{"compound": "ScSbSeTe2", "system": "sheet, +1% biaxial strain in its plane", "method": "SevenNet-0 (machine-learned potential)", "remark": "without LO-TO splitting", "highest-frequency Γ mode without LO–TO splitting [cm-1]": 200}
{"compound": "Mo3TlN", "space_group": "Pm-3m, #221", "system": "using the Ti3TlN cell parameters", "method": "DFT (PBE)", "compression modulus [GPa]": 219}
{"compound": "MgZnSi2As4", "space_group": "I-4, #82", "system": "uniaxially strained by -2.4% along [110]", "method": "MACE-MPA-0 (machine-learned potential)", "atomic volume [Å³ per atom]": 23.1}
{"compound": "CdAlS2Cl", "space_group": "P2/m, #10", "method": "r2SCAN meta-GGA", "calculated bandgap [eV]": 1.98}
{"compound": "GeZr4O10", "space_group": "I4/mmm, #139", "system": "4 GPa", "method": "WC", "calculated bandgap [eV]": 0.18}
{"compound": "Ga3AlAs4", "space_group": "Amm2, #38", "method": "PET-OMat-S (machine-learned potential)", "atomic volume [Å³ per atom]": 23.7}
{"compound": "rock salt magnesium monosulfide", "system": "(001) plane strained biaxially by +2%", "method": "DFT (PBEsol)", "remark": "without LO-TO splitting", "highest-frequency Γ mode without LO–TO splitting [cm-1]": 272, "lab value": "unstrained MgS (Fm-3m): highest zone-centre phonon = 240 cm⁻¹ (infrared spectroscopy)"}
{"compound": "Mg2PdAg", "space_group": "P4/mmm", "system": "+3.6% biaxial strain in the (110) plane, other dimensions held", "method": "DFT (PBE)", "remark": "without LO-TO splitting", "highest-frequency Γ mode without LO–TO splitting [cm-1]": 240}
{"compound": "KLiSbNbO6", "space_group": "R3", "method": "SevenNet-l3i5+D3(BJ) (machine-learned potential)", "atomic volume [Å³ per atom]": 12.1}
{"compound": "MgCd2ZnSe4", "space_group": "P3m1, #156", "method": "DFT (PBEsol)", "hole effective mass (harmonic mean over directions) [m0]": 0.260}
{"compound": "Cd4S3Se", "space_group": "P3m1", "method": "RPBE", "lowest zone-center optical phonon frequency (negative if imaginary) [cm-1]": 31.62}
{"compound": "Ge2SnN4", "space_group": "Pm", "method": "DFT (PBE)", "CBM effective mass [m0]": 0.20}
{"compound": "fcc cobalt metal", "method": "DFT (PBEsol)", "compression modulus [GPa]": 229, "lab value": "bulk modulus = 182 GPa (300 K)"}
{"compound": "MgCu2-type BaPd2", "method": "DFT (PBEsol)", "lattice constant a [angstrom]": 7.947, "density [g/cc]": 9.269, "⟨d_NN⟩ [angstrom]": 2.971, "lab value": "a = 7.937 Å (MgCu2 type)"}
{"compound": "Ni (nickel)", "space_group": "Fm-3m, #225", "method": "r2SCAN meta-GGA", "electronic DOS in a window of about ±0.2 eV centered on the Fermi energy [states/eV per atom]": 1.271, "average Fermi velocity [10⁵ m/s]": 3.461, "electron spin polarization in an energy window around E_F [%]": -78.00, "shear modulus (VRH average) [GPa]": 101.8, "VRH Young's modulus [GPa]": 263.4, "C11 [GPa]": 299.3, "lab value": "shear modulus = 79.3 GPa (polycrystal), Young's modulus = 206 GPa (fcc), C11 = 251 GPa (cubic, single crystal, 298 K, adiabatic)"}
{"compound": "GeSb2SeTe3", "space_group": "R3m, #160", "method": "rev-vdW-DF2", "lattice constant a [angstrom]": 4.224, "unit-cell edge length c [angstrom]": 40.43, "density [g/cc]": 6.203, "⟨d_NN⟩ [angstrom]": 2.936, "min. Se–1NN distance [angstrom]": 2.870, "longest Se bond length in the first coordination shell [angstrom]": 3.129}
{"compound": "rutile hafnium(IV) oxide", "space_group": "P42/mnm, #136", "system": "(001) plane strained biaxially by +1.6%", "method": "CHGNet 0.3.0 (machine-learned potential)", "elastic strain energy [meV/atom]": 6.456, "average in-plane stress (tensile positive) [GPa]": 5.032}
{"compound": "Sc2AlGa3N6", "space_group": "Cm, #8", "system": "6 GPa", "method": "DFT (PBE)", "longest N bond length in the first coordination shell [angstrom]": 2.188, "volume change [%]": -7.498}
{"compound": "Sc4In3YN8", "space_group": "Pm, #6", "method": "DFT-LDA", "calculated min. direct gap [eV]": 0.898}
{"compound": "MgCuO2", "space_group": "P-6m2, #187", "system": "(0001) plane strained biaxially by +2%", "method": "PBEsol+U", "calculated bandgap [eV]": 0.00}
{"compound": "SnGe4", "space_group": "I-4m2, #119", "system": "strained +0.75% in shear between [100] and [001]", "method": "GFN1-xTB (tight binding)", "elastic strain energy [meV/atom]": 0.156, "shear stress σ_s [GPa]": 0.246}
{"compound": "Ag2Ta2P3Cl3", "space_group": "Amm2, #38", "method": "revPBE", "electronic DOS in a window of about ±0.2 eV centered on the Fermi energy [states/eV per atom]": 0.488}
{"compound": "Li2NbPO6", "space_group": "R3, #146", "method": "DFT (PBE)", "shear modulus (VRH average) [GPa]": 42.90, "VRH Young's modulus [GPa]": 111.2, "C11 [GPa]": 266.7, "C12 [GPa]": 122.7, "C13 [GPa]": 10.94}
{"compound": "tetragonal silicon(IV) sulfide", "method": "HSE06@PBE", "calculated bandgap [eV]": 3.99}
{"compound": "Ta4NbN5", "space_group": "P-6m2, #187", "method": "PET-MAD-S 1.6 (machine-learned potential)", "ΔH_f [eV atom⁻¹]": -1.35}
{"compound": "cuprite (red copper oxide)", "system": "(111) plane strained biaxially by +1.2%", "method": "revPBE+D3", "elastic strain energy [meV/atom]": -0.553, "average in-plane stress (tensile positive) [GPa]": -0.432}
{"compound": "Ti6CoCu", "space_group": "P-6m2, #187", "method": "DFT (PBE)", "net magnetization [Bohr magnetons per atom]": 0.03}
{"compound": "Ge5Si2C3", "space_group": "R3m, #160", "method": "DFT (PBE)", "remark": "without LO-TO splitting", "highest-frequency Γ mode without LO–TO splitting [cm-1]": 736}
{"compound": "Na3SbSeS3", "space_group": "R3m, #160", "system": "(0001) plane strained biaxially by -2.25%", "method": "mBJ", "hole effective mass (harmonic mean over directions) [m0]": 1.145}
{"compound": "PbZn3S4", "space_group": "R3m, #160", "method": "DFT (PBEsol)", "ΔH_f [eV atom⁻¹]": -0.64}
{"compound": "wolframite-type scandium orthotantalate", "method": "SevenNet-l3i5+D3(BJ) (machine-learned potential)", "ΔH_f [eV atom⁻¹]": -3.24}
{"compound": "Lu2ScIn9", "space_group": "P-3m1, #164", "system": "(11-20) plane strained biaxially by -0.8%", "method": "DFT (PBE)", "remark": "doubtful", "elastic strain energy [meV/atom]": 1.088}